Computed values

We ran PBEsol+SOC on CuPtZr2 in P4/mmm and found that its mean density of states in a window of roughly ±0.2 eV centred on E_F is 0.892 states/eV per atom and its average Fermi velocity is 3.642 10⁵ m/s.
We ran r2SCAN on Pb5SSe4 in Immm ([001] axis strained uniaxially by +1.2%) and found that its unit-cell edge length a is 4.308 angstrom, its length of lattice vector b is 6.139 angstrom, its unit-cell parameter c is 21.96 angstrom, its ρ is 7.911 g/cm3, its mean nearest-neighbor separation is 3.053 angstrom and its shortest center-to-vertex distance in the S coordination polyhedron is 3.012 angstrom.
When wurtzite cadmium sulphide in P6_3mc ([11-20] axis strained uniaxially by +1%) is calculated with GLLB-SC, the calculated smallest valence-to-conduction band gap at the same k-point is 2.436 eV. In the lab, unstrained CdS (P63mc) shows a band gap of 2.42 eV.
We ran PBEsol on FeNi3 in I4/mmm (-1.2% (001) biaxial strain) and found that its unit-cell edge length a is 3.443 angstrom, its unit-cell parameter c is 7.066 angstrom, its ρ is 9.197 g/cm3, its mean nearest-neighbor separation is 2.434 angstrom, its shortest center-to-vertex distance in the Ni coordination polyhedron is 2.434 angstrom and its longest Ni bond length in the first coordination shell is 2.466 angstrom.
When a free-standing 2D crystal of indium(I) bromide is calculated with PBEsol, the calculated energy band gap is 2.33 eV.
When Ba3B2As4 in P2_12_12_1 is calculated with PBEsol, the longest B bond length in the first coordination shell is 1.874 angstrom.
When PtFeCo3Ni3 in P4mm (-1.5% biaxial strain in the (001) plane, other dimensions held) is calculated with PET-OMat-S (machine-learned potential), the E(ε) − E(0) is 6.870 meV per atom and the direction-averaged in-plane stress σ_ip (positive for tension) is -6.397 GPa.
We ran PBE+D3(BJ) on PdBr2 in C2/c (remark: doubtful) and found that its orientationally averaged electronic relative permittivity ε_r,∞ is 7.062 and its directionally averaged long-wavelength refractive index is 2.657.
When CuAgYBaO5 in P4mm (+1% (001) biaxial strain) is calculated with SCAN, the magnetic moment per atom is 0.10 μ_B/atom.
When WMoS4 in P-6m2 is calculated with SCAN, the calculated energy band gap is 1.03 eV. In experiments on WMoS4 (alloy, P63/mmc), the band gap is 1.4 eV (photoluminescence at ambient conditions).
When orthorhombic platinum silicide in Pnma ([100] axis strained uniaxially by +2%) is calculated with LAK, the mean density of states in a window of roughly ±0.2 eV centred on E_F is 0.225 states/eV per atom.
When BiSbSTe2 in R3m is calculated with LDA (remark: without LO-TO splitting), the highest Γ-point phonon frequency is 206 cm^-1.
We ran PBEsol on AuMnZr in C2/m (-2% (010) biaxial strain) and found that its magnetic moment per atom is 0.98 μ_B/atom.
We ran GFN1-xTB (tight binding) on InGaAlAs3 in P3m1 (-0.75% uniaxial strain along [11-20]) and found that its E(ε) − E(0) is 0.263 meV per atom and its σ_uniaxial (tensile > 0) is -0.457 GPa.
When GaInO3 in R3c is calculated with PET-OMAD-S (machine-learned potential), the arithmetic mean of the Voigt and Reuss shear moduli is 74.81 GPa, the modulus of elasticity (Hill average) is 195.9 GPa, the elastic stiffness constant C11 is 317.6 GPa, the elastic stiffness constant C12 is 148.5 GPa, the elastic stiffness constant C13 is 102.1 GPa and the elastic stiffness constant C33 is 234.2 GPa.
We ran PET-OMat-S (machine-learned potential) on AlIn3P3As in Pm and found that its V/N is 25.6 Å³ per atom.
We ran PBE0@PBE on paraelectric lithium niobate in R-3c and found that its calculated smallest valence-to-conduction band gap at the same k-point is 5.193 eV. When LiNbO3 (R3c) is measured, the smallest direct gap is 4.3 eV (single crystal, 298 K, direct transition).
We ran PBE on TlRbH2 in P4/mmm (remark: without LO-TO splitting) and found that its highest Γ-point phonon frequency is 683 cm^-1.
When HfZr2O6 in C2 (on the lattice of HfTi2O6) is calculated with PBE, the calculated smallest valence-to-conduction band gap at the same k-point is 4.874 eV.
When Mg4GeBr4 in P-43m is calculated with PBEsol, the m_h* (harmonic average over directions) is 0.296 m_0.
We ran CHGNet 0.3.0 (machine-learned potential) on Co7AgO8 in R-3m ([0001] axis strained uniaxially by -1.5%) (remark: doubtful: it relaxed to a cell whose proportions differ from the given one's by over 8%) and found that its V/N is 10.1 Å³ per atom.
We ran LDA on Si2GeO6 in C222 (at 10 GPa) (remark: doubtful) and found that its m_h* (harmonic average over directions) is 2.220 m_0.
We ran CHGNet 0.3.0 (machine-learned potential) on Nb2O5 in Pmmn (remark: without LO-TO splitting) and found that its highest Γ-point phonon frequency is 865 cm^-1. In experiments on Nb2O5 (H, P2/m), the highest zone-centre phonon is 995 cm⁻¹ (298 K).
We ran r2SCAN on silica in Pccn and found that its unit-cell edge length a is 4.714 angstrom, its length of lattice vector b is 8.066 angstrom, its unit-cell parameter c is 8.587 angstrom, its ρ is 2.445 g/cm3 and its mean nearest-neighbor separation is 1.608 angstrom. As measured, SiO2 (phase not stated) has a density of 2.65 g/cm³ (crystalline).